Simulation summary

## In7PAs6 in R3m
DFT-r2SCAN results
average volume per atom: 28.1 Å^3/atom

## HfSn2TiS8 in C2/m, +2.4% biaxial strain in the (001) plane
optPBE-vdW results
average volume per atom: 24.1 Å^3/atom

## PtHg5 in P-62m
BEEF-vdW results
average volume per atom: 23.3 Å^3/atom

## L12 Ni3Fe in Pm-3m, +4.5% biaxial strain in the (111) plane
MACE-MPA-0 (machine-learned potential) results
average volume per atom: 11.8 Å^3/atom
experimental value: unstrained Ni3Fe (Pm-3m): volume 11.14 Å³/atom (diffraction)

## KZn4As3 in P4/mmm
DFT-r2SCAN results
average volume per atom: 21.7 Å^3/atom

## BaPt3Cu2 in P6/mmm
PET-OMAD-S (machine-learned potential) results
average volume per atom: 17.6 Å^3/atom

## In6P4AsSb in P3m1, -2% biaxial strain in the (0001) plane
GFN1-xTB (tight binding) results
average volume per atom: 27.2 Å^3/atom

## Co8Pd3 in C2/m
EAM (force field) results
average volume per atom: 12.4 Å^3/atom

## W2CrSe4Te2 in P3m1, +1.5% biaxial strain in the (0001) plane
r2SCAN+rVV10 results
average volume per atom: 23.0 Å^3/atom

## Li2MnSiSe4 in I-42m, +0.75% biaxial strain in the (001) plane
DFT-r2SCAN results
average volume per atom: 23.2 Å^3/atom

## MoAl5 in R-3c
PET-MAD-S 1.6 (machine-learned potential) results
average volume per atom: 15.1 Å^3/atom
experimental value: volume 15.47 Å³/atom (diffraction)

## Cu8AgAu in P2/m
HSE03 results
average volume per atom: 13.4 Å^3/atom

## Ir3Zn4 in R-3m
DFT-HSE06 results
average volume per atom: 15.0 Å^3/atom

## VMn2GaO6 in R3, -1.6% biaxial strain in the (0001) plane
MACE-MPA-0 (machine-learned potential) results
average volume per atom: 10.6 Å^3/atom

## Zr2PtS2Se4 in P3m1
rVV10 results
average volume per atom: 23.9 Å^3/atom

## Sr2PtCu in P63/mmc, +3% biaxial strain in the (0001) plane
CHGNet 0.3.0 (machine-learned potential) results
average volume per atom: 33.2 Å^3/atom